Calculated properties

compound, symmetry, case, method, result, lab value
cubic calcium zirconate, -, -, PBE, volume 14.2 Å³ per atom, volume 12.99 Å³/atom (diffraction)
4H-silicon carbide, -, "neutral antisite C on the Si sublattice (site 2 of 2), biaxial ε∥ = -0.75% on (0001), 32 atoms/cell", HSE03, theoretical widest gap near the Fermi level 2.145 eV; theoretical gap between filled and empty levels 2.145 eV, "undoped SiC (4H, P63mc): band gap 3.26 eV (below 5 K)"
tetragonal Nb2W3, "I4/mmm, no. 139", "neutral antisite W on the Nb sublattice, periodic cell with 25 atoms", LDA, density of states within about 0.4 eV of the Fermi level 0.521 states/eV per atom, -
(110)-oriented body-centered cubic vanadium surface, -, 4.2 Å thick film, r2SCAN, work function 4.77 eV, V (Im-3m): work function 4.3 eV